{"compound": "Ni₂Hf", "space_group": "#227", "system": "cell parameters taken from HfW₂", "method": "TPSS", "magnetic moment per atom [μB per atom]": 0.00}
{"compound": "B1 LiCl", "system": "under biaxial strain of +3.6% in the (001) plane, other dimensions fixed", "method": "DFT-LDA", "effective mass of electrons [m_0]": 0.46}
{"compound": "rock salt SrTe", "system": "pressurized to 2 GPa", "method": "hybrid DFT (HSE06)", "calculated bandgap [eV]": 2.23, "observed": "SrTe (Fm-3m) at ambient pressure: smallest direct gap = 3.6 eV (optical spectroscopy)"}
{"compound": "SiGe", "space_group": "P-6m2", "system": "+3.6% biaxial strain in the (0001) plane", "method": "DFT (r2SCAN)", "ε⊥ (normal to the (0001) plane) [%]": -0.787}
{"compound": "rock salt LaSe", "system": "+1.5% equibiaxial strain in (001)", "method": "DFT (PBEsol)", "minimum optical phonon frequency ω_min at the Γ point (imaginary modes negative) [1/cm]": 172.8}
{"compound": "AlB2-type HfB₂", "space_group": "#191", "system": "pressurized to 10 GPa", "method": "DFT-LDA", "remark": "without LO-TO splitting", "maximum zone-center phonon frequency (no LO-TO splitting) [1/cm]": 870}
{"compound": "rock salt ZrN", "space_group": "#225", "system": "+3.6% equibiaxial strain in (001)", "method": "DFT (r2SCAN)", "ρ0λ within the basal plane [10⁻¹⁶ Ω m²]": 7.377, "ρλ along the c-axis [10⁻¹⁶ Ω m²]": 6.501, "energy relative to the unstrained structure [meV per atom]": 51.75, "mean in-plane normal stress in the tension-positive convention [GPa]": 17.50}
{"compound": "stumpflite (PtSb)", "method": "DFT (PBEsol)", "remark": "without LO-TO splitting", "maximum zone-center phonon frequency (no LO-TO splitting) [1/cm]": 188}
{"compound": "wurtzite ZnS", "method": "DFT-LDA", "hole conductivity effective mass (directional harmonic mean) [m_0]": 0.406, "observed": "hole mass = 0.49 m_e (in the basal plane, top)"}
{"compound": "BiAgTe₂", "space_group": "#166", "method": "DFT (PBEsol)", "formation energy per atom [eV per atom]": -0.14}
{"compound": "VZrC₂", "space_group": "#123", "method": "SevenNet-l3i5 (machine-learned potential)", "Hill shear modulus [GPa]": 154.7, "Young's modulus E in the Hill approximation [GPa]": 380.3, "C11 [GPa]": 451.0, "C12 [GPa]": 165.5, "C13 [GPa]": 96.51, "C33 [GPa]": 488.5}
{"compound": "SnCuAg", "space_group": "#160", "method": "DFT (PBEsol)", "Debye temperature from elastic wave velocities [K]": 198.8}
{"compound": "CuAu-ordered Ga₀.₅Al₀.₅N", "system": "+0.5% equibiaxial strain in (001)", "method": "HSE06@PBE", "calculated Eg (direct) [eV]": 4.140}
{"compound": "AlYScN₃", "space_group": "#156", "method": "DFT (r2SCAN)", "C13 [GPa]": 93.44, "C33 [GPa]": 450.4, "C44 [GPa]": 127.3, "Poisson's ratio from the Hill-averaged bulk and shear moduli": 0.252, "aggregate compressional wave velocity VP [km/s]": 8.655, "shear sound speed (polycrystalline) [km/s]": 4.986}
{"compound": "3C-SiC", "space_group": "F-43m", "system": "+4.5% biaxial strain in the (110) plane, other dimensions held", "method": "DFT (PBEsol)", "avg. NN distance rNN [Å]": 1.922, "min. C–1NN distance [Å]": 1.922, "distance from carbon to the furthest atom in its first coordination sphere [Å]": 1.964}
{"compound": "Li2CuGe", "space_group": "F-43m", "system": "on the lattice of Li2AuGe", "method": "DFT-LDA", "D(E) averaged from about 0.2 eV below to about 0.2 eV above EF [states/eV per atom]": 0.281, "average band velocity magnitude at EF [10⁵ m/s]": 8.840}
{"compound": "AlB2-type TiB₂", "method": "DFT (r2SCAN)", "electrical resistivity at 300 K [μΩ-cm]": 6.9, "observed": "resistivity = 9 μΩ cm (298 K)"}
{"compound": "Ti2RuAl", "space_group": "P4/mmm", "method": "DFT (PBEsol)", "Debye temperature from elastic wave velocities [K]": 399.2}
{"compound": "Os", "space_group": "#194", "method": "DFT (PBEsol)", "phonon resistivity ρph perpendicular to c at room temperature [μΩ-cm]": 8.038, "phonon-limited electrical resistivity ρc at room temperature [μΩ-cm]": 5.383, "λe-ph": 0.412, "mean free path le of conduction electrons at room temperature [nm]": 8.693, "observed": "resistivity = 8.1 μΩ cm (polycrystal, 273 K, handbook value), resistivity = 9.52 μΩ cm (hexagonal), electron–phonon coupling constant = 0.39 (by McMillan's formula)"}
{"compound": "TaNb₂C₃", "space_group": "#164", "method": "DFT (r2SCAN)", "D(E) averaged from about 0.2 eV below to about 0.2 eV above EF [states/eV per atom]": 0.309, "Hill shear modulus [GPa]": 216.7, "Young's modulus E in the Hill approximation [GPa]": 530.4, "C11 [GPa]": 596.4, "C12 [GPa]": 165.8, "C13 [GPa]": 198.3}
{"compound": "YKS₂", "space_group": "#166", "system": "-0.75% equibiaxial strain in (0001)", "method": "PW91", "atomic volume [A^3/atom]": 25.8, "observed": "unstrained YKS2 (R-3m): volume = 25.54 Å³/atom (293 K, diffraction)"}
{"compound": "ordered Si₀.₅Sn₀.₅", "space_group": "#187", "method": "DFT (r2SCAN)", "formation energy per atom [eV per atom]": 0.13}
{"compound": "Cu₂NbTi", "space_group": "#47", "method": "PET-OMat-S (machine-learned potential)", "Hill shear modulus [GPa]": 40.07, "Young's modulus E in the Hill approximation [GPa]": 109.4, "Poisson's ratio from the Hill-averaged bulk and shear moduli": 0.365, "aggregate compressional wave velocity VP [km/s]": 4.997, "shear sound speed (polycrystalline) [km/s]": 2.302, "Debye temperature from elastic wave velocities [K]": 315.2}
{"compound": "rutile GeO₂", "space_group": "#136", "method": "DFT (PBEsol)", "C44 [GPa]": 142.0, "Poisson's ratio from the Hill-averaged bulk and shear moduli": 0.258, "aggregate compressional wave velocity VP [km/s]": 8.134, "shear sound speed (polycrystalline) [km/s]": 4.646, "Debye temperature from elastic wave velocities [K]": 727.7, "observed": "C44 = 161.5 GPa (rutile structure, 298 K), Poisson's ratio = 0.26 (tetragonal, isotropic average), longitudinal speed of sound = 8.56 km/s (rutile, 293 K, Hill average of single-crystal elastic constants, ultrasonic pulse), transverse speed of sound = 4.9 km/s (rutile, 298 K), Debye temperature = 773.3 K (rutile, 293 K, from elastic constants, Hill average of single-crystal elastic constants, ultrasonic pulse)"}